Computed values

Formula	Symmetry	System	Method	Remark	Result	expt.
Ge4Se9	Pca21	-	the study of doping limits (r²SCAN+rVV10, against HSE06's band edges)	-	n-type Fermi-level pinning position below the conduction band edge 0.159 eV; E_pin(p-type) − E_VBM 0.09 eV	-
rhombohedral Ba₃NaO₆Sb	R3̄c	-	r2SCAN meta-GGA	-	position of the hole polaron level relative to the valence band edge 1.74 eV; energy gain upon hole self-trapping 0.554 eV	-
monoclinic NOTi₃	C2/m	(131)-oriented surface, slab: large	the study of adsorption in BEEF-vdW (on RPBE's structures)	-	standard deviation of the hydrogen adsorption energy over the BEEF-vdW ensemble 0.13 eV	-
orthorhombic Hf₂N	Pnnm	-	r2SCAN meta-GGA	-	E_surf for the lowest-energy termination of the most easily formed face in the N-rich limit 2.00 J/m²; work function of the most stable termination of the lowest-energy surface in the N-rich limit 4.11 eV	-
T2-Al₂C₂Mg	-	-	r2SCAN meta-GGA	-	modulus of rigidity 101 GPa; Young's modulus 245 GPa	-
monoclinic BiO₄Sb	P2₁/c	(100)-oriented surface	r²SCAN+rVV10	-	valence band maximum below the vacuum level 6.6 eV	-
orthorhombic Ga₉Ir₃Sm₂	Cmcm	-	r2SCAN meta-GGA	-	V/N 17 Å³/atom	-
half-Heusler YPdBi	F-43m	(100) surface	r2SCAN meta-GGA	-	adsorption energy of the undissociated H₂S molecule with the r²SCAN meta-GGA -0.73 eV	-
Ti4N5	I4/m	interstitial Li	r2SCAN meta-GGA	-	interstitial lithium binding energy 2.46 eV; insertion voltage for a single Li atom 2.46 V; volume occupied by a single inserted Li atom 0.6 Å³; change in total magnetic moment of the cell on adding one Li atom 0.00 μ_B	-
Ni3InN	Pm-3m	(310) surface, no spin	r2SCAN meta-GGA	-	surface energy per unit area 1.4 J/m²	-
HoTe3	Cmcm	-	r²SCAN+D4	-	exfoliation energy 19.5 meV Å⁻²; E_exf (no vdW term) 6.11 meV Å⁻²	-
rhombohedral AlAsO₃	R3̄	-	G0W0@r²SCAN	-	calculated G₀W₀ quasiparticle band gap 6.48 eV	-
orthorhombic Pd₃Rb₂S₄	Fddd	-	r2SCAN meta-GGA	-	ΔEf -0.9 eV per atom	-
orthorhombic Bi₃Rb₂	Immm	-	r²SCAN+rVV10	-	surface energy weighted by Wulff facet area fractions 0.27 J/m²; fractional area of the dominant set of symmetry-equivalent faces on the Wulff polyhedron 58 %; particle flatness (Wulff model) 1.091; elongation ratio of the Wulff shape 1.02; Wulff shape sphericity Ψ 0.92; nanoparticle formation energy (size 5 nm) -0.279 eV per atom	-
rhombohedral InS	R3̄m	-	r²SCAN+rVV10	-	mass density 4.61 g/cm3; energy above the convex hull of competing phases 18 meV/atom; cohesion energy 3.55 eV per atom	InS (Pnnm): density = 5.18 g/cm³
tetragonal ordered Hg₀.₄Cd₀.₄Zn₀.₂Te	I4̄m2	-	r2SCAN meta-GGA	-	mass density 6.51 g/cm3; energy above the convex hull of competing phases 11 meV/atom; cohesion energy 2.00 eV per atom	-
elpasolite Cl₆Cs₂NaSb	-	-	r²SCAN+rVV10	-	V/N 30 Å³/atom	-
MgCdSe2	P-4m2	-	r²SCAN+rVV10, without spin-orbit coupling, averaged at 300 K, over all directions	-	average hole effective mass 0.99 m0	-
rhombohedral Co₇Ti₆	R3̄m	-	r2SCAN meta-GGA	-	modulus of rigidity 66 GPa; Young's modulus 174 GPa	-
rhombohedral CrN₃₂Si₁₅	R3̄	(0001)-oriented surface	r2SCAN meta-GGA	-	work function φ 7.0 eV	-
tetragonal As₂CuIn₃Se₂	P4̄m2	-	r²SCAN+rVV10	-	modulus of rigidity 25 GPa; Young's modulus 67 GPa	-
tetragonal ordered Mg₀.₂₅Hg₀.₂₅Cd₀.₅Se	I4̄2m	neutral cadmium vacancy, Cd-rich regime	r²SCAN+rVV10	-	defect formation enthalpy ΔHf 3.7 eV	-
Sr2ZnMoO6	P21/c	-	HSE06 hybrid DFT	-	calculated bandgap energy 3.7 eV	Sr2ZnMoO6 (I4/m): band gap = 2.7 eV (powder, diffuse reflectance)
Sr-åkermanite (MgO₇Si₂Sr₂)	P4̄2₁m	-	r²SCAN+rVV10	-	modulus of rigidity 49 GPa; Young's modulus 125 GPa	-
tetragonal CuGaS₄Zn₂	I4̄	-	HSE06 hybrid DFT	-	calculated bandgap energy 2.5 eV	-
cubic perovskite SrFeO3	Pm-3m	(210) surface	r2SCAN meta-GGA	-	surface energy per unit area 1.2 J/m²	-
rhombohedral Ca₂GePd₃	R3̄m	(202̄5)-oriented surface	r²SCAN+rVV10	-	work function φ 3.1 eV	-
trigonal Bi₇O₄₈Ru₁₆Ta	P3̄1m	-	r2SCAN meta-GGA	-	site magnetic moment (max.) 1.33 μ_B; magnetic polarization J 0.00 T; energy of the lowest non-ferromagnetic order relative to the ferromagnetic state -65 meV per magnetic atom	-
trigonal AgF₄La	P3	-	r2SCAN meta-GGA	-	modulus of rigidity 23.7 GPa; Young's modulus 64.8 GPa	-
Sr2NiNbO6	I4/m	-	r2SCAN meta-GGA	the magnetic order is undecided	magnetization M 0.1 Bohr magnetons per atom	-
Sr24PaV15O64	R3m	-	r2SCAN meta-GGA	-	V/N 14 Å³/atom	-
tetragonal Fe₅Ga₂Si	I4/mmm	-	r2SCAN meta-GGA	-	average formation energy E_f for a vacancy set 1.08 eV	-